First-principles data

Hf2 Si3 Ti1 (space group P-3m1) was studied in DFT (r2SCAN) (remark: doubtful), where its density of states within about 0.2 eV of the Fermi level equals 0.204 states/eV per atom. rocksalt NaF was studied in DFT-PBEsol, where its volume equals 12.4 Å³/atom. As measured, it has a volume of 12.44 Å³/atom (303 K, diffraction). Within DFT (r2SCAN), Al1 B1 N2 (space group P-4m2) (biaxially strained by -2% in the (110) plane) is found to have a volume of 7.9 Å³/atom. AlB2-type TiB2 (space group P6/mmm) was studied in DFT-PBEsol, where its lattice constant a equals 3.017 Å, its lattice constant c equals 3.185 Å, its density equals 4.595 g/cm³ and its mean distance to the nearest neighbour equals 1.948 Å. In the lab, TiB2 (P6/mmm) shows a = 3.03, c = 3.23 Å (AlB2 type) and a density of 4.52 g/cm³ (hexagonal, theoretical density). cubic SrF2 (space group Fm-3m) (at 12 GPa) was studied in DFT-PBEsol, where its lattice constant a equals 5.526 Å, its density equals 4.946 g/cm³, its mean distance to the nearest neighbour equals 2.393 Å, its shortest distance from F to its first shell of neighbours equals 2.393 Å, its longest distance from F to its first shell of neighbours equals 2.393 Å and its change in volume equals -11.59 %. Measurements on SrF2 (Fm-3m) at ambient pressure find a = 5.8 Å and a density of 4.24 g/cm³ (theoretical full density). AgAl (space group P-3m1) was studied in PET-OMAD-S (machine-learned potential), where its lowest optical phonon at the zone centre (negative if imaginary) equals 49.64 cm⁻¹. hcp Zn was studied in DFT (r2SCAN), where its volume equals 14.4 Å³/atom. In experiments on it, the volume is 15.21 Å³/atom (diffraction). Be1 Te1 (space group F-43m) was studied in CHGNet 0.3.0 (machine-learned potential), where its volume equals 22.5 Å³/atom. AlB2-type HfB2 (space group P6/mmm) was studied in PET-OMAD-S (machine-learned potential), where its elastic constant C44 equals 221.1 GPa, its Poisson's ratio (Hill average) equals 0.148, its longitudinal speed of sound in a polycrystal equals 6.657 km/s, its transverse speed of sound in a polycrystal equals 4.279 km/s and its elastic Debye temperature equals 654.6 K. In the lab, it shows a Poisson's ratio of 0.118 and a Debye temperature of 550 K. TaNbSi2 (space group P-6m2) was studied in PET-MAD-S 1.6 (machine-learned potential) (remark: without LO-TO splitting), where its highest zone-center phonon equals 464 cm-1. Within hybrid DFT (HSE06), atokite (Pd3Sn) (at the lattice parameters of Pd3Pb) is found to have a calculated band gap of 0.00 eV. Within DFT-PBEsol, niningerite (MgS) is found to have a density of 2.692 g/cm³, a mean distance to the nearest neighbour of 2.590 Å, a lattice constant a of 5.181 Å and a mean distance from the S site to its 6 nearest neighbours of 2.590 Å. In the lab, it shows a density of 2.68 g/cm³ (pycnometry) and a = 5.2 Å (298 K, X-ray powder diffraction).